## Fe<sub>3</sub>Ge [Pm-3n]
hybrid DFT (HSE06) results
cell volume per atom: 12.8 Å³ per atom
expt.: Fe3Ge (P63/mmc): volume = 12.21 Å³/atom (diffraction)

## Na<sub>2</sub>TiF<sub>6</sub> [P-31m]
SCAN results
cell volume per atom: 12.7 Å³ per atom
expt.: Na2TiF6 (P-3m1): volume = 13.93 Å³/atom (diffraction)

## PdCuZn [I4mm]
hybrid DFT (HSE06) results
remark: doubtful: it relaxed to a cell whose proportions differ from the given one's by over 8%
cell volume per atom: 13.6 Å³ per atom

## Nb<sub>2</sub>MoZn [P4/mmm]
r2SCAN+rVV10 results
cell volume per atom: 16.3 Å³ per atom

## cubic perovskite SrFeO<sub>3</sub> [Pm-3m], under uniaxial strain of +3% in the [001] direction
MACE-MPA-0 (machine-learned potential) results
cell volume per atom: 12.2 Å³ per atom

## NaLi<sub>3</sub>Be<sub>2</sub>S<sub>4</sub> [Cm], at 2 GPa
hybrid DFT (HSE06) results
cell volume per atom: 15.0 Å³ per atom

## SrGaBS<sub>4</sub> [P4/nbm]
hybrid DFT (HSE06) results
cell volume per atom: 22.8 Å³ per atom

## In<sub>6</sub>GaAs<sub>3</sub>Sb<sub>4</sub> [Cm], at 1 GPa
CHGNet 0.3.0 (machine-learned potential) results
cell volume per atom: 31.3 Å³ per atom

## Cu<sub>2</sub>Sn<sub>2</sub>AsBiSb<sub>2</sub> [C2]
DFT (LDA) results
remark: doubtful: it relaxed to a cell whose proportions differ from the given one's by over 8%
cell volume per atom: 27.4 Å³ per atom

## Cu<sub>2</sub>ZnSiSSe<sub>3</sub> [Cm], +1.6% equibiaxial strain in (001)
r2SCAN+D3(BJ) results
cell volume per atom: 20.1 Å³ per atom

## BeZnSi<sub>2</sub>SbP<sub>3</sub> [P1]
DFT-PBEsol results
cell volume per atom: 19.3 Å³ per atom

## SnSi<sub>3</sub> [R-3m], +3% equibiaxial strain in (0001)
DFT-PBEsol results
cell volume per atom: 24.4 Å³ per atom

## ZrTiSe<sub>3</sub>Te [P3m1]
r2SCAN+rVV10 results
cell volume per atom: 25.3 Å³ per atom

## BaPdTe [Cmcm]
DFT-PBEsol results
cell volume per atom: 28.1 Å³ per atom

## Cu3Au-type Pt<sub>3</sub>Cd
DFT (r2SCAN) results
cell volume per atom: 16.1 Å³ per atom

## HfZr<sub>2</sub>N [C2], under uniaxial strain of +0.5% in the [100] direction
MACE-MPA-0 (machine-learned potential) results
cell volume per atom: 18.0 Å³ per atom

## cubic perovskite BaMoO<sub>3</sub> [Pm-3m], under uniaxial strain of -1% in the [001] direction
PET-OMat-S (machine-learned potential) results
cell volume per atom: 14.1 Å³ per atom

## Al<sub>3</sub>P<sub>2</sub>As [P6<sub>3</sub>mc]
DFT-PBEsol results
cell volume per atom: 21.2 Å³ per atom

## InZr3 [I4/mmm]
DFT-PBEsol results
cell volume per atom: 21.7 Å³ per atom
expt.: InZr3 (Pm-3m): volume = 22.18 Å³/atom (diffraction)

## PtPd<sub>2</sub> [Cmcm], under uniaxial strain of -4.5% in the [001] direction
r2SCAN-L results
cell volume per atom: 15.3 Å³ per atom

## TiMoGe4 [F222]
HISS results
cell volume per atom: 15.1 Å³ per atom

## MgGa [P-6m2]
DFT-PBEsol results
cell volume per atom: 19.2 Å³ per atom
expt.: MgGa (I41/a): volume = 19.16 Å³/atom (diffraction)

## Li<sub>4</sub>IClBr<sub>2</sub> [I-4]
WC results
cell volume per atom: 25.5 Å³ per atom

## Ca2Cd3Se4Te [Cm], +0.75% uniaxial strain along [100]
DFT-PBEsol results
cell volume per atom: 24.7 Å³ per atom